DFT results

GGA-PBEsol predicts that CaV2O6 (calcium vanadium oxide) in C2/m has a lattice constant a of 10.474 Å, a lattice constant b of 3.618 Å, a lattice constant c of 7.167 Å and a cell angle β of 101.81 degrees. Experimentally, it has a = 10.049, b = 3.671, c = 7.033 Å (powder XRD, on the paper's own axes).
GGA-PBE predicts that K2EuGeSe5 in P21/c (remark: it relaxed far from the starting structure) has a lattice constant a of 11.948 Å, a lattice constant b of 10.107 Å, a lattice constant c of 8.943 Å and a cell angle β of 89.82 degrees.
r2SCAN+rVV10 gives zinc-blende AlAs a lattice constant a of 5.665 Å. In experiments on it, a = 5.66 Å (cubic, single crystal, 300 K).
r2SCANh predicts that 413 MAX phase AlTi4N3 has a lattice constant a of 2.971 Å and a lattice constant c of 23.334 Å. Experiment gives AlTi4N3 (P63/mmc) a = 2.99, c = 23.37 Å.
RPBE predicts that GdFeO3 perovskite has a lattice constant a of 5.721 Å, a lattice constant b of 7.792 Å and a lattice constant c of 5.406 Å. When it is measured, a = 5.598, b = 7.671, c = 5.352 Å (295 K, powder XRD, on the paper's own axes).
vdW-DF-cx gives NaCl-type UN a lattice constant a of 4.826 Å. When UN (Fm-3m) is measured, a = 4.89 Å.
GGA-PBE gives KNbO3 (potassium niobium oxide) in Pm-3m a lattice constant a of 4.027 Å. As measured, it has a = 4.015 Å (perovskite, 298 K, indexed as cubic).
rVV10 predicts that spinel ZnCr2S4 in Fd-3m has a lattice constant a of 10.061 Å. In experiments on it, a = 9.983 Å (cubic spinel, powder, 300 K, X-ray diffraction).
r²SCAN gives inverse spinel NiFe2O4 in Imma a lattice constant a of 5.887 Å, a lattice constant b of 5.886 Å and a lattice constant c of 8.257 Å.
MS2 gives NaGe3P3 in Pmc2_1 a lattice constant a of 3.604 Å, a lattice constant b of 8.419 Å and a lattice constant c of 10.368 Å. When it is measured, a = 3.628, b = 8.407, c = 10.332 Å (93 K, diffraction, on the paper's own axes).
r2SCAN+D3 gives Ba2BiInSe5 in Cmc21 a lattice constant a of 4.322 Å, a lattice constant b of 19.101 Å and a lattice constant c of 13.248 Å. Experimentally, Ba2BiInSe5 (Cmc21) has a = 4.328, b = 19.117, c = 13.181 Å (293 K, diffraction, on the paper's own axes).
r2SCAN+D3 gives defect chalcopyrite HgGa2Se4 in I-4 a lattice constant a of 5.761 Å and a lattice constant c of 10.778 Å. In experiments on it, a = 5.7 Å.
HSEsol predicts that RbPb2Br5 in I4/mcm has a lattice constant a of 8.338 Å and a lattice constant c of 14.723 Å. Experimentally, RbPb2Br5 (I4/mcm) has a = 8.43, c = 14.5 Å (K3_4).
rVV10 predicts that Tl2O3 in Ia-3 has a lattice constant a of 10.811 Å. As measured, Tl2O3 (Ia-3) has a = 10.543 Å (avicennite, diffraction).
GGA-PBEsol gives Ba3Ta2Se9 in P21/c a lattice constant a of 7.252 Å, a lattice constant b of 12.325 Å, a lattice constant c of 17.451 Å and a cell angle β of 97.35 degrees. As measured, it has a = 7.358, b = 12.374, c = 17.593 Å (monoclinic Ba3TM2Se9 type, 273 K, single-crystal XRD, on the paper's own axes).
BEEF-vdW predicts that α-Ti in P63/mmc has a lattice constant a of 2.934 Å and a lattice constant c of 4.648 Å. When it is measured, a = 2.95, c = 4.684 Å (hcp, 298 K, average of several determinations).
PBE0 predicts that orthorhombic CsPbBr3 has a lattice constant a of 8.486 Å, a lattice constant b of 11.831 Å and a lattice constant c of 8.196 Å. As measured, it has a = 5.874 Å (perovskite, on the paper's own axes).
PBE0 predicts that NaCl-type RbBr has a lattice constant a of 6.970 Å. Measurements on it find a = 6.85 Å (rock-salt, 298 K).
MS2 gives ErSi in Cmcm a lattice constant a of 4.204 Å, a lattice constant b of 10.322 Å and a lattice constant c of 3.759 Å. Measurements on it find a = 4.195, b = 10.353, c = 3.779 Å (diffraction, on the paper's own axes).
revTPSS predicts that YSAG (Y3Sc2Al3O12) has a lattice constant a of 12.360 Å. As measured, it has a = 12.271 Å (diffraction).
revPBE+D3 gives chalcopyrite AgFeSe2 a lattice constant a of 5.860 Å and a lattice constant c of 10.507 Å.
r2SCAN-L predicts that L21 Ni2HfGa has a lattice constant a of 6.055 Å. When it is measured, a = 6.045 Å (diffraction).
GGA-PBEsol predicts that cubic Cs2KMnF6 has a lattice constant a of 8.992 Å. Experiment gives it a = 9.067 Å (single crystal, single-crystal X-ray diffraction).
revTPSS gives PbFeO(BO3) in Pnma a lattice constant a of 6.729 Å, a lattice constant b of 5.944 Å and a lattice constant c of 8.679 Å. In experiments on it, a = 6.984, b = 5.974, c = 8.345 Å (diffraction, on the paper's own axes).